First-principles data

| compound | space group | system | theory | remark | result | observed |
|---|---|---|---|---|---|---|
| Cd2Be4S3Se3 | P3m1 | - | r2SCAN+rVV10 | doubtful: it includes the strain energy of another functional's geometry | E_f -0.89 eV atom⁻¹ | - |
| HfNi₃Zn₄ | I4/mmm, #139 | in the HfTi₃Zn₄ lattice | HSE06 hybrid DFT | - | average DOS within approximately ±0.2 eV of the Fermi level 0.421 states/eV per atom; spin polarization ratio near the Fermi energy -14.66 %; highest spin magnetic moment among all atomic sites 1.027 μ_B | - |
| La6N2O2Se3S | Cm | - | DFT (PBEsol) | - | E_f -2.33 eV atom⁻¹ | - |
| Th3P4-type Hf₃N₄ | - | +3% axial strain in the [110] direction | DFT (PBEsol) | - | lowest optical phonon frequency at Γ (imaginary shown as negative) 91.68 cm^-1 | - |
| HfRuNiAl | F4̄3m, #216 | - | DFT (PBEsol) | - | average DOS within approximately ±0.2 eV of the Fermi level 0.638 states/eV per atom; average vF 4.083 10⁵ m/s | - |
| K2BaO2 | P-3m1 | - | r2SCAN meta-GGA | doubtful: two programs disagree under PBEsol | harmonic mean of the directional hole effective masses 3.930 m_0 | - |
| TiTaHfRu₃ | P3m1, #156 | - | r2SCAN meta-GGA | - | E_f -0.68 eV atom⁻¹ | - |
| MoNiAl2 | Fm-3m | +2% biaxial strain in the (001) plane | HSE06 hybrid DFT | - | calculated band gap 0.00 eV | - |
| SbPTeSe2 | Cm | - | r2SCAN+D3(BJ) | - | volume per atom 27.5 Å³ per atom | - |
| TiCuAl3 | P3m1 | - | PET-MAD-S 1.6 (machine-learned potential) | - | lowest optical phonon frequency at Γ (imaginary shown as negative) 148.3 cm^-1 | - |
| CaPbSe₂ | Cmmm, #65 | - | rev-vdW-DF2 | - | calculated band gap 0.67 eV | - |
| CdZn3Se2Te2 | Pm | - | Stillinger-Weber (force field) | - | volume per atom 26.8 Å³ per atom | - |
| BeMg₃S₄ | I4̄2m, #121 | - | B3LYP+SOC | - | calculated Eg (direct) 5.075 eV | - |
| Mo2SbP | Pmn21 | - | HSE06 hybrid DFT | - | average DOS within approximately ±0.2 eV of the Fermi level 0.317 states/eV per atom | - |
| MoPt2-type VPt2 | Immm | - | PET-MAD-S 1.6 (machine-learned potential) | without LO-TO splitting | highest Γ-point phonon frequency 222 cm^-1 | - |
| WAg₂Ni | P4/mmm, #123 | - | HSE06 hybrid DFT | - | volume per atom 15.4 Å³ per atom | - |
| HfPdGeSi | Pmn2₁, #31 | - | optPBE-vdW | - | volume per atom 17.9 Å³ per atom | - |
| SrAlSi | I4₁md, #109 | - | r2SCAN meta-GGA | - | volume per atom 24.4 Å³ per atom | - |
| Ti4RhAu3 | I4/mmm | - | HSE06 hybrid DFT | - | calculated band gap 0.00 eV | - |
| V2Al5Zn | Cmmm | - | AM05 | doubtful: it includes the strain energy of another functional's geometry | E_f -0.24 eV atom⁻¹ | - |
| Ni2GeO4 | Fd-3m | +2% biaxial strain in the (001) plane | HSE06 hybrid DFT | - | calculated band gap 3.63 eV | - |
| AgBiOSe | P4/nmm, #129 | - | DFT (PBEsol) | - | volume per atom 18.5 Å³ per atom | - |
| Sc₂SbAsO₆ | R3m, #160 | (101̄0)-plane biaxial strain: -1.6% | HSE06+BSE | - | EB of the lowest-lying direct exciton 0.566 eV; photon energy of the first optically allowed exciton resonance 4.764 eV; n(589 nm) with excitonic effects 2.204 | - |
| Ca₂Ni | I4/mcm, #140 | - | r2SCAN meta-GGA | - | ρλ along the c-axis 15.98 10⁻¹⁶ Ω m² | - |
| Sr₄ZrPb₃O₁₂ | P1̄, #2 | (010)-plane biaxial strain: +1.6% | CHGNet 0.3.0 (machine-learned potential) | - | energy difference ΔE with respect to the unstrained lattice 3.281 meV/atom; average in-plane stress (σxx + σyy)/2 (tensile > 0) 2.159 GPa | - |
| V₃S₃SeTe₂ | Cm, #8 | - | PBEsol+SOC | - | average DOS within approximately ±0.2 eV of the Fermi level 0.586 states/eV per atom; highest spin magnetic moment among all atomic sites 0.683 μ_B; largest absolute orbital contribution to an atom's magnetic moment 0.011 μ_B | - |
| HfCoNiSi3 | R3m | +0.5% biaxial strain in the (0001) plane | PET-OMAD-S (machine-learned potential) | - | energy difference ΔE with respect to the unstrained lattice 0.537 meV/atom; average in-plane stress (σxx + σyy)/2 (tensile > 0) 1.154 GPa | - |
| MoNi₃ | P6₃/mmc, #194 | - | DFT (PBEsol) | - | volume per atom 11.5 Å³ per atom | MoNi3 (Pmmn): volume = 11.90 Å³/atom (diffraction) |
| YPd3Ga4 | P4/mmm | - | PET-OMat-S (machine-learned potential) | - | E_f -0.61 eV atom⁻¹ | - |
| Pb₄Mg₂S₃Se₃ | C2/m, #12 | in the Pb₄Cd₂S₃Se₃ lattice | DFT (PBEsol) | - | lowest optical phonon frequency at Γ (imaginary shown as negative) -80.23 cm^-1 | - |
| Ga₆P₄AsSb | P3m1, #156 | - | r2SCAN meta-GGA | - | calculated band gap 0.00 eV | - |
| Ti₂HfC | P6₃/mmc, #194 | - | OFR2 | - | average DOS within approximately ±0.2 eV of the Fermi level 0.639 states/eV per atom | - |